Calculated properties

zinc-blende boron phosphide; GGA-PBEsol; C44: 188.2 GPa; polycrystalline Poisson's ratio ν (Hill average): 0.134; H<sub>V</sub> (empirical estimate): 24.70 GPa; isotropic aggregate V<sub>P</sub>: 11.36 km s⁻¹; polycrystalline transverse sound velocity: 7.380 km s⁻¹; Debye temperature Θ<sub>D</sub> from the average sound velocity: 1066 K; vs expt.: C44 = 160 GPa (293 K), Poisson's ratio = 0.19, microindentation hardness = 3700 kgf/mm² (sphalerite), Debye temperature = 985 K
cubic K<sub>7</sub>NaO<sub>4</sub> [P-43m, no. 215]; GGA-PBEsol; ε<sub>∞</sub> (isotropic average): 3.235; directionally averaged long-wavelength refractive index: 1.799; birefringence n<sub>∥</sub> − n<sub>⊥</sub> relative to the optic axis: 0.000
MgZnO2 [P-4m2], -0.8% biaxial strain in the (100) plane; GGA-PBE; electron band mass: 0.26 m_0
monoclinic Ba<sub>2</sub>Mg<sub>4</sub>Sb<sub>3</sub>As [Cm, no. 8]; LDA; enthalpy of formation: -0.8 eV/atom
antifluorite lithium selenide [Fm-3m, no. 225], +0.8% strain applied along the [001] axis; GW (G0W0 from PBE); calculated smallest valence-to-conduction band gap at the same k-point: 5.072 eV
orthorhombic Mg<sub>4</sub>H<sub>3</sub>F<sub>5</sub> [Imm2, no. 44]; GGA-PBEsol; electron band mass: 0.64 m_0
tetragonal LiTiO<sub>2</sub> [I4<sub>1</sub>/amd, no. 141]; GGA-PBEsol (remark: without LO-TO splitting); highest Γ-point phonon frequency: 516 cm-1
tetragonal TiAl<sub>2</sub> [I4/mmm, no. 139]; GGA-PBEsol; mean density of states in a window of roughly ±0.2 eV centred on E<sub>F</sub>: 0.521 states/eV per atom; mean Fermi velocity ⟨v<sub>F</sub>⟩: 4.570 10⁵ m/s; direction-averaged ω<sub>p</sub>: 4.622 eV; intraband plasma energy for polarisation parallel to the basal plane: 4.743 eV; intraband plasma frequency ω<sub>p</sub> (E ∥ c): 4.370 eV; bulk resistivity × MFP, directional mean: 13.24 10⁻¹⁶ Ω m²
hexagonal Zr<sub>2</sub>CN [P-6m2, no. 187]; r²SCAN; mean density of states in a window of roughly ±0.2 eV centred on E<sub>F</sub>: 0.223 states/eV per atom
cubic ScAl<sub>3</sub> (scandium trialuminide) [Pm-3m, no. 221], cell parameters taken from RhAl<sub>3</sub>; PET-OMat-S (machine-learned potential); isotropic aggregate V<sub>P</sub>: 9.190 km s⁻¹; polycrystalline transverse sound velocity: 5.402 km s⁻¹; Debye temperature Θ<sub>D</sub> from the average sound velocity: 730.8 K
cubic AgSn<sub>2</sub> [Fm-3m, no. 225]; r²SCAN (remark: doubtful); mean density of states in a window of roughly ±0.2 eV centred on E<sub>F</sub>: 0.503 states/eV per atom; mean Fermi velocity ⟨v<sub>F</sub>⟩: 10.72 10⁵ m/s
fluorite-type lanthanum dihydride, -1% equibiaxial strain in (001); GGA-PBEsol; phonon-induced electrical resistivity parallel to the basal plane at 300 K: 15.70 uOhm cm; phonon-limited electrical resistivity ρ<sub>c</sub> at 300 K: 16.86 uOhm cm; electron-phonon coupling constant λ: 0.197; electronic MFP λ<sub>e</sub> (T = 300 K): 10.59 nm; vs expt.: unstrained LaH2 (Fm-3m): resistivity = 30 μΩ cm (295 K)
rhombohedral CdZnTe<sub>2</sub> [R3m, no. 160]; GGA-PBEsol; C33: 80.66 GPa; C44: 15.83 GPa; polycrystalline Poisson's ratio ν (Hill average): 0.324; isotropic aggregate V<sub>P</sub>: 3.441 km s⁻¹; polycrystalline transverse sound velocity: 1.758 km s⁻¹; Debye temperature Θ<sub>D</sub> from the average sound velocity: 186.5 K
hexagonal SrAg<sub>5</sub> [P6/mmm, no. 191]; r²SCAN; ρλ figure of merit for c-axis transport: 8.007 10⁻¹⁶ Ω m²
cubic K<sub>2</sub>Te (potassium telluride) [Fm-3m, no. 225], +2% equibiaxial strain in (001); GGA-PBEsol; bulk elastic modulus: 13 GPa
trigonal SrGaGeH [P3m1, no. 156], +0.5% equibiaxial strain in (0001); PET-OMAD-S+D3(BJ) (machine-learned potential); elastic strain energy: 0.403 meV per atom; mean biaxial stress (tension positive): 0.720 GPa
KYS2 [R-3m]; GLLB-SC; harmonic mean of the directional hole effective masses: 0.670 m_0
SrCAs2 [R-3m]; rev-vdW-DF2; electron band mass: 0.23 m_0
rhombohedral MgZnSe<sub>2</sub> [R3m, no. 160]; LAK; electron band mass: 0.18 m_0
B6P [R-3m]; PET-OMat-S+D3(BJ) (machine-learned potential); atomic volume: 9 Å^3/atom
ZnTe (zinc telluride), -2.4% equibiaxial strain in (001); PBEsol on HSE06 bands + spin-orbit coupling; electron mobility averaged over all directions at 300 K: 1497 cm² V⁻¹ s⁻¹; average in-plane electron mobility at 300 K (strain plane): 1499 cm² V⁻¹ s⁻¹; electron drift mobility at 300 K, perpendicular to the strain plane: 1492 cm² V⁻¹ s⁻¹; orientation-averaged mobility of holes at 300 K: 318.3 cm² V⁻¹ s⁻¹; average μ<sub>h</sub> in the strain plane at 300 K: 363.6 cm² V⁻¹ s⁻¹; hole mobility perpendicular to the strained plane at 300 K: 227.5 cm² V⁻¹ s⁻¹; vs expt.: unstrained ZnTe (zinc blende, F-43m): hole mobility = 100 cm²/(V s) (approximate); unstrained ZnTe (zincblende, F-43m): electron mobility = 340 cm²/(V s) (300 K, intrinsic)
Ag [Fm-3m]; revPBE; mean Fermi velocity ⟨v<sub>F</sub>⟩: 14.10 10⁵ m/s; direction-averaged ω<sub>p</sub>: 9.008 eV; bulk resistivity × MFP, directional mean: 8.782 10⁻¹⁶ Ω m²; vs expt.: plasma energy = 8.88 eV (Drude fit to reflectance)
cubic Zr<sub>3</sub>TiN<sub>4</sub> [Pm-3m, no. 221]; r²SCAN; electron-phonon coupling constant λ: 1.045; electronic MFP λ<sub>e</sub> (T = 300 K): 3.033 nm
layered lithium cobaltate, 15 GPa; PET-OMAD-S (machine-learned potential); bulk elastic modulus: 211 GPa; vs expt.: LiCoO2 (R-3m): bulk modulus = 149 GPa (powder, high-pressure X-ray diffraction)